MACE-MPA-0 (machine-learned potential) run on LaCoAs (space group I41md) (remark: without LO-TO splitting) finished: highest zone-center phonon = 208 cm-1
GFN1-xTB (tight binding) run on NbW2S5Te (space group No. 156) (remark: without LO-TO splitting) finished: highest zone-center phonon = 426 cm-1
MACE-MPA-0 (machine-learned potential) run on Cu3Ni3Zr2 (space group No. 155) (remark: without LO-TO splitting) finished: highest zone-center phonon = 243 cm-1
MACE-MPA-0 (machine-learned potential) run on AlCuPtRu (space group No. 216) (remark: without LO-TO splitting) finished: highest zone-center phonon = 234 cm-1
PBEsol run on CaPbSeO6 (space group P312) (remark: without LO-TO splitting) finished: highest zone-center phonon = 651 cm-1
PBEsol run on Al3Ni2RhHf3 (space group No. 189) (remark: without LO-TO splitting) finished: highest zone-center phonon = 357 cm-1
r2SCAN+D3(BJ) run on C14H12F12I2N2 (space group No. 2), at a pressure of 2 GPa (remark: without LO-TO splitting) finished: highest zone-center phonon = 3158 cm-1
PET-OMat-S (machine-learned potential) run on Pb2InYO7 (space group No. 74) (remark: without LO-TO splitting) finished: highest zone-center phonon = 615 cm-1
MACE-MPA-0 (machine-learned potential) run on Sn6C5Si5 (space group P3m1) (remark: without LO-TO splitting) finished: highest zone-center phonon = 671 cm-1
MACE-MPA-0 (machine-learned potential) run on GaMoTi4 (space group No. 124) (remark: without LO-TO splitting) finished: highest zone-center phonon = 215 cm-1
Stillinger-Weber (force field) run on ordered Cd0.2Zn0.8Se0.6Te0.4 (space group No. 8) (remark: without LO-TO splitting) finished: highest zone-center phonon = 321 cm-1
SevenNet-0 (machine-learned potential) run on La4PS7 (space group No. 115) (remark: without LO-TO splitting) finished: highest zone-center phonon = 242 cm-1
PBEsol run on Al5GaAs6 (space group No. 25), at a pressure of 2 GPa (remark: without LO-TO splitting) finished: highest zone-center phonon = 388 cm-1
vdW-DF2 run on In6Al2O (space group Fm-3m) (remark: without LO-TO splitting) finished: highest zone-center phonon = 124 cm-1
LDA run on SnSO3 (space group No. 11) (remark: without LO-TO splitting) finished: highest zone-center phonon = 891 cm-1
PBEsol run on Sc3PtAu2 (space group P4/mmm) (remark: without LO-TO splitting) finished: highest zone-center phonon = 257 cm-1
MACE-MPA-0 (machine-learned potential) run on Nb3Co (space group P4/mmm) (remark: without LO-TO splitting) finished: highest zone-center phonon = 242 cm-1
PET-OMat-S (machine-learned potential) run on Sn3STe2 (space group No. 8) (remark: without LO-TO splitting) finished: highest zone-center phonon = 182 cm-1
r²SCAN run on AuPtCa2 (space group No. 38), uniaxial [100] strain of +2.4% (remark: without LO-TO splitting) finished: highest zone-center phonon = 210 cm-1
rVV10 run on C16H10O4S10 (space group P-1) (remark: without LO-TO splitting) finished: highest zone-center phonon = 3093 cm-1
r²SCAN run on Ni2Rh3Ba (space group No. 191) (remark: without LO-TO splitting) finished: highest zone-center phonon = 260 cm-1
PET-OMat-S (machine-learned potential) run on Pt4S (space group P-421c) (remark: without LO-TO splitting) finished: highest zone-center phonon = 291 cm-1
MACE-MPA-0 (machine-learned potential) run on RuSrBa2Se6 (space group No. 148) (remark: without LO-TO splitting) finished: highest zone-center phonon = 208 cm-1
HSE06+D3 run on C2H6O6 (space group No. 14), at a pressure of 3 GPa (remark: without LO-TO splitting) finished: highest zone-center phonon = 3184 cm-1 [lab value: C2H6O6 (P21/c) at ambient pressure: highest zone-centre phonon = 3498 cm⁻¹ (295 K, polarized infrared reflectance)]